When rhombohedral PbSnSSe [#160] ((0001) plane strained biaxially by +2.4%) is calculated with r2SCAN, the strain along the (0001) plane normal is -2.458 %. When rhombohedral In2Al5Sb4As3 [#160] is calculated with PET-OMAD-S+D3(BJ) (machine-learned potential) (remark: without LO-TO splitting), the highest phonon wavenumber at q = 0 (without LO–TO splitting) is 363 cm-1. We ran PBEsol on scheelite-type YAsO4 and found that its hole effective mass (harmonic mean over directions) is 1.743 m_e, its G_VRH is 73.14 GPa, its Young's modulus (Voigt–Reuss–Hill average) is 189.8 GPa, its c11 is 271.4 GPa and its c12 is 129.6 GPa. When Zr2AuZn [Pmm2] is calculated with r2SCAN, the resistivity ρ at 300 K is 72.6 uOhm cm. When trigonal GaAlAsBi [#156] is calculated with PBEsol, the incompressibility is 52 GPa. We ran PBEsol on rhombohedral Lu2C3N6 [#167] (+1.6% uniaxial strain parallel to [1-100]) (remark: without LO-TO splitting) and found that its highest phonon wavenumber at q = 0 (without LO–TO splitting) is 2242 cm-1. Experimentally, unstrained Lu2C3N6 (R-3c) has a highest zone-centre phonon of 2080 cm⁻¹ (infrared). When monoclinic GaAl3N4 [#8] is calculated with r2SCAN, the S-wave velocity of the polycrystalline material is 5.619 km/s and the Debye temperature from elastic constants is 843.8 K. When Ti2TaNbGe2 [P-4m2] is calculated with optB86b-vdW, the formation energy is -0.47 eV per atom. When rhombohedral BaIrAs2 [#166] is calculated with N12 (remark: doubtful: it relaxed to a cell whose proportions differ from the given one's by over 8%), the formation energy is -0.67 eV per atom. We ran PBEsol on trigonal Ga3AlN2P2 [#156] ([11-20] axis strained by +1.5%, remaining dimensions unchanged) (remark: doubtful) and found that its resistivity ρ at 300 K is 55.2 uOhm cm. We ran PET-OMat-S (machine-learned potential) on tetragonal MgAg2SiSe4 [#82] and found that its c44 is 20.48 GPa, its Voigt-Reuss-Hill Poisson ratio ν_VRH is 0.351, its isotropic aggregate VP is 3.831 km/s, its S-wave velocity of the polycrystalline material is 1.836 km/s and its Debye temperature from elastic constants is 208.1 K. When monoclinic RbLiZn3O4 [#8] is calculated with HSE06, the computed band-gap energy is 3.39 eV. When 2H-NbS2 (+1% uniaxial strain parallel to [11-20]) is calculated with LDA, the average volume per atom is 17.7 Å3/atom. We ran r2SCAN+D3(BJ) on Sr2CuZn [R3m] (remark: without LO-TO splitting) and found that its highest phonon wavenumber at q = 0 (without LO–TO splitting) is 174 cm-1. When trigonal MgCd2S3 [#156] ((0001) plane strained biaxially by -2%) is calculated with r2SCAN+D3(BJ)-ATM, the relative permittivity εr (electronic contribution, averaged over directions) is 4.812 and the n∞ (orientational average) is 2.194. When monoclinic Hf3S2Se3Te [#8] is calculated with rVV10, the average volume per atom is 25.7 Å3/atom. When orthorhombic RhNbO4 [#65] is calculated with PBEsol, the average volume per atom is 11.0 Å3/atom. We ran PBEsol+DMFT on LaCuMnGe2 [I-4m2] and found that its maximum dynamically screened moment of a d shell in the paramagnetic state is 3.152 Bohr magnetons and its largest equal-time local magnetic moment of any d shell is 3.376 Bohr magnetons. When hexagonal NbPdGe [#194] is calculated with rSCAN, the formation energy is -0.38 eV per atom. We ran HSE06 on hexagonal SrPt2Au3 [#191] and found that its computed band-gap energy is 0.00 eV. We ran r2SCAN on MgBeSbH [P3m1] and found that its crystal density is 4.180 g/cm3, its mean distance to the closest neighbouring atom is 1.888 Å, its unit cell dimension a is 3.939 Å, its c lattice constant is 4.614 Å and its mean distance d_avg of the 3 nearest atoms from the Sb site is 2.430 Å. When cubic PbNbO3 [#221] is calculated with HSE06, the average volume per atom is 13.2 Å3/atom. When rhombohedral In2Ga2As3Sb [#160] is calculated with PBEsol, the formation energy is -0.18 eV per atom. We ran r2SCAN on orthorhombic Zr3HfTi2Ge2Si [#38] and found that its crystal density is 7.183 g/cm3, its mean distance to the closest neighbouring atom is 2.689 Å, its unit cell dimension a is 3.772 Å, its b-axis lattice constant is 12.32 Å, its c lattice constant is 7.173 Å and its average distance from Ti to its 12 nearest neighbors is 2.953 Å. We ran PBEsol on tetragonal Ta2VRh [#123] and found that its c13 is 182.9 GPa, its c33 is 342.0 GPa, its c44 is 79.76 GPa, its directionally averaged bare plasma frequency is 4.601 eV, its basal-plane Drude plasma energy ħω_p is 4.969 eV and its ħω_p,c is 3.759 eV. We ran MACE-MPA-0 (machine-learned potential) on B2 RhMn (at the lattice parameters of RhGa) (remark: without LO-TO splitting) and found that its highest phonon wavenumber at q = 0 (without LO–TO splitting) is 201 cm-1. We ran HISS+SOC on hexagonal perovskite BaNiO3 (-1% uniaxial strain parallel to [0001]) and found that its lowest Γ-point phonon frequency excluding acoustic modes (imaginary reported as negative) is 33.05 cm-1. We ran evGW@r2SCAN on YCuSe2 [C2/m] and found that its computed band-gap energy is 2.07 eV. When α-PbO2-type SnO2 ((001) plane strained biaxially by +2.4%) is calculated with HSE06, the computed band-gap energy is 2.81 eV. Experiment gives SnO2 (Pbcn) a band gap of 3.74 eV (film, optical transmission). When α-FeSi2 (+2% uniaxial strain parallel to [001]) is calculated with HSEsol (remark: without LO-TO splitting), the highest phonon wavenumber at q = 0 (without LO–TO splitting) is 552 cm-1. When L10 AuCu [#123] (+1% uniaxial strain parallel to [100]) is calculated with HSE06, the average volume per atom is 14.9 Å3/atom. Experimentally, unstrained AuCu (P4/mmm) has a volume of 14.39 Å³/atom (diffraction). When tetragonal K2TeCl4 [#139] is calculated with PBE0, the average volume per atom is 32.7 Å3/atom.